1. ordered Ga0.6Al0.4P0.8As0.2 [R3m], fixed In3Al2P4As cell: AM05 directionally averaged hole effective mass (harmonic mean) 0.163 m0
2. strontium zirconium tantalum oxide Sr2ZrTaO6 [Fm-3m]: GGA-PBEsol atomic volume 14 A^3/atom
3. ZnIrBr6 [P3]: r²SCAN atomic volume 27 A^3/atom
4. wolframite-type magnesium molybdate: TPSS atomic volume 11 A^3/atom; vs experiment: MgMoO4 (C2/m): volume = 13.23 Å³/atom (293 K, diffraction)
5. strontium subnitride [R-3m]: rev-vdW-DF2 ΔEf -0.7 eV atom⁻¹
6. AlAgGeO4 [I-4], I-4 site ordering, fraction of unlike pairs = 100%: HSE12s computed E_gap 3.9 eV
7. AlBN2 [P3m1]: PET-OMat-S+D3(BJ) (machine-learned potential) C44 126.2 GPa, Poisson's ratio (Hill) 0.262, empirical-model Hv 21.39 GPa, longitudinal sound velocity vl (polycrystalline) 11.49 km s⁻¹, shear sound speed (polycrystalline) 6.522 km s⁻¹, elastic Debye temperature θD 1070 K
8. C18H10I2O2S2 [P21/c]: HSE06+D3(BJ) computed smallest direct gap 1.939 eV
9. NbK3Se2Te2 [Fmm2]: r²SCAN directionally averaged hole effective mass (harmonic mean) 0.797 m0
10. zinc tin mercury sulfide Zn3SnHg2S6 [P1]: AM05 effective mass of electrons 0.30 m0
11. zinc metasilicate [R32], under biaxial strain of -1.5% in the (0001) plane, other dimensions fixed: GGA-PBEsol lowest optical-branch frequency at the BZ center (negative for an imaginary mode) 97.84 1/cm, mean electronic dielectric constant ε∞ 3.836, zero-frequency electronic refractive index (directional average) 1.959, double refraction (ne − no) -0.039; vs experiment: unstrained ZnSiO3 (amorphous): refractive index = 1.65 (at 589 nm)
12. Cu4Cd3SnBi4 [P-43m]: GGA-PBEsol ΔEf 0.1 eV atom⁻¹
13. sodium hexafluorohafnate [P-31m]: GGA-PBEsol (remark: doubtful) directionally averaged hole effective mass (harmonic mean) 8.843 m0
14. LiLaAu2Zn2 intermetallic [C2/m]: GGA-PBEsol (remark: doubtful: it relaxed to a cell whose proportions differ from the given one's by over 8%) lowest optical-branch frequency at the BZ center (negative for an imaginary mode) 51.86 1/cm
15. C2H5O3Re [P21/c], pressure: 4.5 GPa: r2SCAN+D3(BJ) atomic volume 9 A^3/atom; vs experiment: C2H5O3Re (P21/c) at ambient pressure: volume = 11.16 Å³/atom (150 K, diffraction)
16. YTaBi2O8 [Immm]: SevenNet-0 (machine-learned potential) elastic Debye temperature θD 346.6 K
17. VTi2SSe5 [P3m1]: OFR2 computed E_gap 0.0 eV
18. cubic antiperovskite SnBa3O, +3% biaxial strain parallel to (001): r2SCANh+SOC computed smallest direct gap 0.332 eV, strain energy 15.62 meV/atom, half-trace of the in-plane stress tensor (compression negative) 2.312 GPa
19. MgScTa intermetallic [I4mm]: MACE-MPA-0 (machine-learned potential) polycrystalline shear modulus in the Voigt-Reuss-Hill approximation 21.64 GPa, Hill-averaged Young's modulus 58.47 GPa, C11 163.8 GPa, C12 14.64 GPa, C13 42.77 GPa, C33 80.00 GPa
20. Ti2Co3Al3 intermetallic [P4mm]: AM05 (remark: doubtful: it includes the strain energy of another functional's geometry) ΔEf -0.4 eV atom⁻¹
21. RbHg4Bi3 intermetallic [P4/mmm]: HSE (remark: doubtful: it includes the strain energy of another functional's geometry) ΔEf -0.1 eV atom⁻¹
22. Mo3Pt2Cu3 intermetallic [R32]: MS1 DOS within ~0.2 eV of EF 0.516 states/eV per atom
23. lanthanum iron aluminum oxide La3FeAl2O9 [Cmmm], under uniaxial strain of -1.6% in the [010] direction: r²SCAN length of lattice vector a 5.424 Å, cell parameter along the b axis 15.98 Å, lattice constant c 3.856 Å, density ρ 6.661 g/cm³, average nearest-neighbour interatomic distance 2.034 Å, minimum first-shell coordination distance d_min of La 2.602 Å
24. epsilon-Ag3Sn [Pmmn], +1.5% shear strain between [010] and [001]: HSE DOS within ~0.2 eV of EF 0.226 states/eV per atom, strain energy 0.420 meV/atom, shear stress 0.426 GPa
25. AgCu2O4 [Imma]: AM05 DOS within ~0.4 eV of EF 0.459 states/eV per atom
26. ZrPtAl intermetallic [P-62m], uniaxial strain ∥ [1-100]: -3%, transverse dimensions constant: HSE12s+SOC computed E_gap 0.0 eV
27. tetragonal scheelite BiVO4 [I41/a], -1% uniaxial strain along [001]: HSE computed smallest direct gap 3.478 eV, directionally averaged hole effective mass (harmonic mean) 1.075 m0, strain energy 0.521 meV/atom, axial stress under uniaxial loading (tensile positive) -1.300 GPa
28. scandium indium selenide Sc4In3Se [Cmmm], fixed Sc4In3Te cell: GGA-PBEsol DOS within ~0.2 eV of EF 0.673 states/eV per atom
29. BaRhIrSn2 intermetallic [I-4m2]: HSE lowest optical-branch frequency at the BZ center (negative for an imaginary mode) 87.68 1/cm
30. uranium iridium silicide UIr2Si2 [P4/nmm]: GGA-PBEsol (remark: not the ground state) atomic volume 16 A^3/atom; vs experiment: volume = 16.25 Å³/atom (diffraction)
31. SnZnAg2Se3Te [Cm]: N12 compression modulus 47 GPa
32. calcium tin telluride CaSnTe2 [P4/mmm]: r²SCAN atomic volume 33 A^3/atom